Computed values

## ordered Cd0.6Zn0.4Te (Cm, #8), (010) face, 6.7 Å thick layer
r2SCAN+rVV10 results
calculated minimum vertical band gap: 1.970 eV
experiment: Cd0.6Zn0.4Te (alloy, F-43m): band gap 1.84 eV (film, 4.5 K, exciton photoluminescence plus binding energy)

## SrTa2O6 (P-31m)
HSE results
calculated minimum vertical band gap: 6.102 eV
experiment: SrTa2O6 (orthorhombic, Pnma): band gap 4.4 eV

## CaMg2S3 (P-3m1, #164), (10-10) face, 9.8 Å thick layer
N12 results
calculated minimum vertical band gap: 1.065 eV

## PdGeS3 (Cmc21, #36)
GLLB-SC results
calculated minimum vertical band gap: 1.742 eV

## BiAsSe3 (R3m, #160), freestanding sheet, 2 layers thick
HSE results
calculated minimum vertical band gap: 0.993 eV

## Mg2TaN3 (C2/m), (010) surface, 13.9 Å film
HSE results
calculated minimum vertical band gap: 1.168 eV

## CdHg2STe2 (Cmc21, #36), (010) face, 7.7 Å thick layer
TASK results
calculated minimum vertical band gap: 1.674 eV

## InAl2P2As (Cm, #8), (010) face, 4.0 Å thick layer
HSE results
calculated minimum vertical band gap: 2.917 eV

## CdSbP (C2, #5), (100) face, 4.4 Å thick layer
HSE results
calculated minimum vertical band gap: 1.641 eV

## AgCd2GaS4 (I-42m, #121), (100) face, 8.6 Å thick layer
r²SCAN results
calculated minimum vertical band gap: 1.893 eV
experiment: bulk AgCd2GaS4 (Pmn21): band gap 2.28 eV (single crystal, 297 K, optical absorption edge)

## FrK2H3 (P-3m1, #164)
HSE results
calculated minimum vertical band gap: 3.351 eV

## KLi2LuSb2 (P-3m1, #164), (11-20) face, 9.2 Å thick layer
GGA-PBEsol results
calculated minimum vertical band gap: 1.014 eV

## Cd3Se2Te (Fdd2), (010) surface, 19.8 Å film
HSE results
calculated minimum vertical band gap: 1.754 eV

## ScAgSe2 (P212121, #19)
HISS+SOC results
calculated minimum vertical band gap: 2.100 eV

## RaAgSF (P4/nmm), (100) surface, 6.4 Å film
HSE results
calculated minimum vertical band gap: 2.363 eV

## NaCl-type KBr, (001) face, 13.1 Å thick layer
GW (G0W0@r2SCAN) results
remark: doubtful
calculated minimum vertical band gap: 7.475 eV
experiment: bulk KBr (Fm-3m): band gap 7.4 eV

## rock-salt SrS, (001) face, 14.9 Å thick layer
HSE results
calculated minimum vertical band gap: 3.500 eV
experiment: bulk SrS (NaCl structure, Fm-3m): smallest direct gap 4.83 eV (2 K, at X)

## Ca2ZnN2 (I4/mmm), (100) surface, 3.6 Å film
DFT-LDA results
calculated minimum vertical band gap: 0.602 eV
experiment: bulk Ca2ZnN2 (crystalline Ca2ZnN2, I4/mmm): smallest direct gap 1.9 eV (powder)

## orthorhombic perovskite ScAlO3, (100) face, 10.4 Å thick layer
HSE results
calculated minimum vertical band gap: 4.883 eV

## BiSe2 (C2/m, #12), freestanding sheet, 2 layers thick
HSEsol+SOC results
calculated minimum vertical band gap: 1.233 eV

## PdS (P42/mmc, #131), (101) face, 12.1 Å thick layer
TASK results
calculated minimum vertical band gap: 0.395 eV
experiment: PdS (P42/m): band gap 1.6 eV (approximate, n-type)

## LaAuO3 (P21/m, #11), (100) face, 3.8 Å thick layer
GGA-PBEsol results
calculated minimum vertical band gap: 1.665 eV

## Bi5SbS4Te5 (Cm, #8), freestanding sheet, 1-layer
HSE06+D3(BJ) results
calculated minimum vertical band gap: 1.692 eV
reciprocal of the direction-averaged inverse hole effective mass: 1.136 m_e

## SrSO3 (P21/m, #11), (010) face, 7.9 Å thick layer
HSE06@PBE results
calculated minimum vertical band gap: 5.661 eV